Computed values

Q: What does MACE-MPA-0 (machine-learned potential) give for Ba4ScSbTa2O12 in P4/mmm?
A: The bulk modulus is 119 GPa.

Q: What does r2SCAN+rVV10 give for the (001) surface of Nb3Mo4 in C2/m (14.2 Å film)?
A: The work function is 3.7 eV.

Task: estimate the GGA-PBEsol result for GeSi$_{3}$(1 0 0) surface in C2/m (19.0 Å thick hydrogen-passivated film).
Answer: electron affinity 3.9 eV

Task: estimate the r2SCAN+D3(BJ) result for a neutral Se vacancy defect ($\mathrm{Vac_{Se}}$) in SbSeI in Pnma (24-atom supercell, referenced to the pure elements).
Answer: defect formation energy 1.5 eV

Task: estimate the SevenNet-l3i5 (machine-learned potential) result for MgZn$_{2}$Al$_{2}$Si$_{3}$N$_{8}$ in Pm.
Answer: shear modulus (Hill average) 97.84 GPa, Young's modulus (Hill average) 248.5 GPa, highest zone-centre vibration of the computed cell 960.1 cm⁻¹ and energy of mixing from Zn3Al2Si3N8 and Mg3Al2Si3N8 in the Pm structure 1.870 meV/atom

Q: What does r²SCAN give for Hg$_{3}$Mg$_{3}$Se$_{4}$S$_{2}$ in Cm (remark: doubtful: it includes the strain energy of another functional's geometry)?
A: The energy of mixing from HgMgS2 and HgMgSe2 in the P3m1 structure is 1.905 meV/atom.

Q: What does LAK give for MoVS$_{2}$Te$_{2}$ in P$\bar{6}$m2?
A: The density of states within about 0.4 eV of the Fermi level is 0.361 states/eV per atom, the spin polarisation near the Fermi level is -39.07 % and the largest spin moment on one atom is 0.889 μB.

Task: estimate the r²SCAN result for a sheet of BiVP2Br2 in Pm (2 layers).
Answer: net moment 0.1 μB per atom

Q: What does EAM (force field) give for CoCuAl$_{2}$ in Cmme (remark: doubtful: it relaxed to a cell whose proportions differ from the given one's by over 8%)?
A: The bulk modulus is 93 GPa.

Q: What does PBE+D3(BJ) give for a free-standing 2D crystal of ZrSnS$_{4}$ in P2/m (1 layer thick)?
A: The cleavage energy is 0.4 J/m².

Task: estimate the LDA result for NbP(1 1 0) surface in I4$_{1}$md (14.2 Å thick film) (remark: doubtful: the gap is so narrow that the bands may be crossed or inverted).
Answer: computed band gap 0.0 eV
As measured, bulk NbP (I41md) has a band gap of 0 eV (a metal, no gap).

Task: estimate the GGA-PBEsol result for Ni$_{2}$InSb(1 0 0) surface in Pmn2$_{1}$ (7.6 Å thick film).
Answer: mean distance to the nearest neighbour 2.526 Å, distance between the film's outermost nuclei 6.122 Å and shortest distance between two atoms 2.512 Å